Calculated properties

According to GGA-PBEsol, Au₄BaSn₄Sr (space group P4mm, #99) has a volume per atom of 25.0 Å³ per atom.

According to r2SCAN+D3(BJ), HfTe₆TiV (space group P3m1, #156) (-0.8% (0001) biaxial strain) has a volume per atom of 27.4 Å³ per atom.

At the r²SCAN level, CaCoF6 (space group R-3m) shows a volume per atom of 11.7 Å³ per atom.

At the rev-vdW-DF2 level, BrInSe (space group P3m1, #156) shows a volume per atom of 28.5 Å³ per atom.

At the r2SCAN+rVV10 level, MoTe2 (space group P63mc) shows a volume per atom of 25.4 Å³ per atom. When MoTe2 (P63/mmc) is measured, the volume is 24.96 Å³/atom (diffraction).

According to LDA, Sn₃Te₄ (space group R3̄m, #166) (+0.75% (0001) biaxial strain) has a volume per atom of 31.0 Å³ per atom.

At the PET-OMat-S (machine-learned potential) level, AlGa₂In₂Sb₅ (space group C222₁, #20) (-0.5% (001) biaxial strain) shows a volume per atom of 32.4 Å³ per atom.

At the GGA-PBEsol level, Al₃AsS₃ (space group Cm, #8) shows a volume per atom of 22.2 Å³ per atom.

According to GGA-PBEsol, kotulskite (PdTe) (space group P6₃/mmc, #194) has a volume per atom of 21.0 Å³ per atom. Experimentally, it has a volume of 21.17 Å³/atom (diffraction).

At the GGA-PBEsol level, GaPt₂SiZn₄ (space group P6̄, #174) shows a volume per atom of 15.1 Å³ per atom.

At the r²SCAN level, MnN₂Pd (space group I4̄2d, #122) (uniaxially strained by -1.2% along [100]) shows a volume per atom of 11.1 Å³ per atom.

At the HSE12s level, PtSn₄ (space group Ccce, #68) shows a volume per atom of 23.5 Å³ per atom. As measured, it has a volume of 23.39 Å³/atom (diffraction).